Calculated properties

MACE-MPA-0 (machine-learned potential) predicts that Sr4PdO6 (R-3c) has an energy of formation of -2.3 eV/atom.

PBE+D3(BJ) gives Ga2PBr (R3m, No. 160) an energy of formation of -0.3 eV/atom.

PBE+D3(BJ) gives CuBiSCl2 (Cmcm) an energy of formation of -0.7 eV/atom.

r²SCAN gives hexagonal MnPtGa (remark: doubtful: it includes the strain energy of another functional's geometry) an energy of formation of -0.7 eV/atom.

vdW-DF-C09 predicts that KNbO3 (C2/m) (remark: doubtful: it includes the strain energy of another functional's geometry) has an energy of formation of -2.7 eV/atom. In experiments on KNbO3 (orthorhombic perovskite, Amm2), the formation enthalpy is -1336 kJ/mol (powder, 298 K, oxide melt solution calorimetry with thermochemical cycle).

LAK predicts that NbMo2S3Se3 (P3m1, No. 156) (remark: doubtful: it includes the strain energy of another functional's geometry) has an energy of formation of -0.8 eV/atom.

MS2 predicts that CsZr2P2 (I4/mmm, No. 139) (remark: doubtful: it includes the strain energy of another functional's geometry) has an energy of formation of -0.8 eV/atom.

PBEsol predicts that V2SeS (C2/m, No. 12) has an energy of formation of -0.8 eV/atom.

PBE+D3(BJ) gives ReSSe (P-6m2, No. 187) an energy of formation of -0.2 eV/atom.

PBE gives BiNbO4 (P-1) (remark: doubtful: it includes the strain energy of another functional's geometry) an energy of formation of -2.0 eV/atom.

r²SCAN predicts that CdSnSi2O7 (C2, No. 5) has an energy of formation of -2.4 eV/atom.

PBE+D3(BJ) predicts that WSSe (P-6m2, No. 187) has an energy of formation of -0.7 eV/atom.

PBEsol predicts that MgLa2Ge2 (P4/mbm, No. 127) has an energy of formation of -0.8 eV/atom.

PBEsol predicts that Fe2Co3Ni3 (R-3m, No. 166) has an energy of formation of 0.1 eV/atom.

PBEsol predicts that NaCl-type hafnium monocarbide has an energy of formation of -1.0 eV/atom. In the lab, it shows a formation enthalpy of -219 kJ/mol, or -1.13 eV/atom (NaCl type).

WC gives K2PbGeO4 (C2, No. 5) an energy of formation of -1.6 eV/atom.

PW91 gives Ni2CuAl3 (Pm, No. 6) (remark: doubtful: it includes the strain energy of another functional's geometry) an energy of formation of -0.3 eV/atom.

TPSS predicts that NbTa (P4/mmm, No. 123) has an energy of formation of 0.2 eV/atom.

r²SCAN predicts that CdSnO2 (P4mm, No. 99) (remark: doubtful: it includes the strain energy of another functional's geometry) has an energy of formation of -1.1 eV/atom.

LDA predicts that NbWS2Te2 (P-6m2, No. 187) (remark: doubtful: it includes the strain energy of another functional's geometry) has an energy of formation of -0.7 eV/atom.

PBE gives LiFeNbO4 (Imma) (spins ferromagnetic) an energy of formation of -2.1 eV/atom.

PBE gives ZrHfGe2 (Immm, No. 71) an energy of formation of -0.5 eV/atom.

PBEsol predicts that BiScO3 (bismuth scandate) (R3m, No. 160) has an energy of formation of -2.4 eV/atom.

PBE predicts that Cd2ZnN2 (I4/mmm) (remark: doubtful: it includes the strain energy of another functional's geometry) has an energy of formation of 0.5 eV/atom.